Calculated properties

CaTe2 [I4/mcm] by revTPSS -> computed band gap 0.18 eV
ordered Hg0.6Zn0.4S [Imm2] by B3LYP -> computed band gap 1.49 eV
Rb2ZrClI3Br2 [Cm] by B3PW91 -> computed band gap 3.39 eV
CdI2-type HfS2, +3% strain along the [1-100] axis, no transverse cell relaxation by DSH -> computed band gap 1.99 eV [experiment: HfS2 (P-3m1): band gap 2.06 eV (an indirect gap, at 20 K, by optical transmittance and thermoreflectance, on a single crystal)]
Ti8Hg [I4/mmm] by HSE06 -> computed band gap 0.00 eV
Ir4Cu3 [R3], at 10 GPa by HSE06 -> computed band gap 0.00 eV
ZrRuRhGa [F-43m] by BEEF-vdW -> computed band gap 0.00 eV
AgHS [Aem2] by LDA -> computed band gap 1.62 eV
NbRh3 [Pm-3m], -1.5% biaxial strain in the (110) plane by HSE06 -> computed band gap 0.00 eV
Ti2Te [P63/mmc] by BEEF-vdW -> computed band gap 0.00 eV
Cd3Zn2Se3STe [Cm], -1% axial strain in the [010] direction by r2SCAN -> computed band gap 0.82 eV
Sr2Al3Ge [P-6m2] by PBEsol -> computed band gap 0.00 eV
PtS [R3m] by rSCAN -> computed band gap 0.00 eV [experiment: PtS (tetragonal, B17, P42/mmc): optical gap 0.8 eV (polycrystal)]
Zr6MoW3 [Amm2] by rev-vdW-DF2 -> computed band gap 0.00 eV
2H-SiC, +1.2% axial strain in the [1-100] direction by GW (G0W0 from HSE06) -> computed band gap 3.51 eV [experiment: unstrained SiC (2H, P63mc): band gap 3.2 eV]
PbBiF5 [C2/c] by LC-ωPBE -> computed band gap 9.61 eV
Al2Se2Te [I4_1md], -1.5% axial strain in the [100] direction by PBEsol -> computed band gap 2.28 eV
InGa2AlSb4 [Amm2] by r2SCAN+D4 -> computed band gap 0.40 eV
In2Ga2PSb3 [Cm], under an applied pressure of 4.5 GPa by HSE06 -> computed band gap 1.09 eV
CaHfZrIr2 [I-4m2] by r2SCAN -> computed band gap 0.00 eV
ScInAl2N4 [R-3m], at 7.5 GPa by HSE06 -> computed band gap 2.69 eV
RbSrCaO6I [R3], at 2.5 GPa by PBEsol0 -> computed band gap 5.73 eV
LiGaSiSe4 [I-4] by HSE06 -> computed band gap 3.69 eV
ordered In0.5Ga0.5P [Cmmm], under an applied pressure of 1.5 GPa by r2SCAN -> computed band gap 1.40 eV [experiment: In0.5Ga0.5P (alloy, F-43m) at ambient pressure: band gap 1.9 eV (295 K)]
LaMgPtGe2 [I-4m2], with the lattice vectors of SrMgPtGe2 by HSE06 -> computed band gap 0.00 eV
Na2CdSnBr6 [R3] by GW (G0W0 from r2SCAN) -> computed band gap 3.76 eV
Ra2ZnF6 [P-3m1] by HSE06 -> computed band gap 7.63 eV
PbMg3TeSSe2 [Cm] by GW (G0W0 from r2SCAN) -> computed band gap 2.95 eV
Ga4P3Bi [P-43m] by HSE06 -> computed band gap 0.65 eV
Mg3SSeTe [Cm] by HSE06 -> computed band gap 2.86 eV
InAl4Sb4P [Cm] by HSE06 -> computed band gap 1.27 eV
Cu2GeTe3 [Cm] by r2SCAN -> computed band gap 0.00 eV